Computed values

[PET-OMat-S (machine-learned potential)] Rh₂Pt₂Cu₃ in C2/m, no. 12: bulk modulus = 190 GPa
[DD-r2SCANH] CsTaF₆ in R3̄m, no. 166: onset of strong absorption (10 per μm) = 12.67 eV, reflectance at 589 nm = 2.595 %, refractive index at 589 nm = 1.384, extinction coefficient at 589 nm = 0.000, refractive index at 193 nm = 1.428, extinction coefficient at 193 nm = 0.000
[PBEsol+SOC] NiAuCo₃In in P6̄m2, no. 187: density of states within about 0.2 eV of the Fermi level = 1.346 states/eV per atom, largest spin moment on one atom = 1.701 μB, largest orbital moment on one atom, in size = 0.104 μB
[DFT (PBEsol)] AgHgSI in Pmma, +0.8% biaxial strain in the (001) plane (remark: doubtful: it relaxed to a cell whose proportions differ from the given one's by over 8%): hole mass (harmonic mean over directions) = 1.135 m_e, energy relative to the unstrained cell = 0.327 meV/atom, mean in-plane stress, positive in tension = 0.297 GPa
[PBEsol+SOC] RhNi₇ in Fm3̄m, no. 225: density of states within about 0.2 eV of the Fermi level = 1.739 states/eV per atom, largest spin moment on one atom = 0.754 μB, largest orbital moment on one atom, in size = 0.062 μB
[r2SCAN meta-GGA] MgGeTe₂ in P4/mmm, no. 123: energy of formation = -0.5 eV per atom
[optB88-vdW] RhCu in Pm3̄m, no. 221: volume = 13 Å³ per atom
[v2-sregTM] MoCo₇ in P6̄m2, no. 187: net moment = 0.9 μB per atom
[BEEF-vdW] AgCuHgSnTe₄ in I4̄, no. 82: volume = 34 Å³ per atom
[r2SCAN meta-GGA] CaScAl₆ in P4/mmm, no. 123, +1.5% biaxial strain in the (001) plane: volume = 19 Å³ per atom
[GW (G0W0@r2SCAN)] TlZnI₃ in C2/m, no. 12: theoretical band gap = 4.4 eV
[DFT-LDA] BiAuF₆ in Fm3̄m, no. 225: volume = 20 Å³ per atom
[PBEsol+DMFT] WCo₅ in Cmmm, no. 65: largest lasting moment of a d shell in the paramagnet = 0.479 μB, largest instantaneous moment of a d shell = 1.529 μB, mass enhancement of the quasiparticles = 1.732
[HSEsol] Pb in I4/mmm, no. 139: volume = 30 Å³ per atom [observed: Pb (Fm-3m): volume 30.32 Å³/atom (diffraction)]
[DFT (PBEsol)] ZnInAsSe in R3m, no. 160, +4.5% biaxial strain in the (0001) plane (remark: doubtful: the gap is so narrow that the bands may be crossed or inverted): theoretical band gap = 0.1 eV
[HSE06 hybrid DFT] Ba₄PBiO in I4mm, no. 107: energy of formation = -1.6 eV per atom